Formula, Symmetry, Case, Method, Remark, Result, experiment
HfZrBr4Cl4, No. 3, uniaxially strained by -1.5% along [100], rSCAN, -, calculated E_g (direct) 3.265 eV, -
rock-salt CsF, Fm-3m, +4.5% biaxial strain in the (001) plane, HSE06@PBE, -, calculated E_g (direct) 7.438 eV, -
LuFe4Ge2, Pnnm, -, GGA-PBE, -, a 6.587 Å; cell length b 7.550 Å; c-axis lattice parameter 4.072 Å, "a = 7.105 Å (polycrystal, 1.5 K, neutron powder diffraction, on the paper's own axes)"
W3Mo5, P2/m, -, EAM (force field), without LO-TO splitting, ω_max(Γ) 275 cm⁻¹, -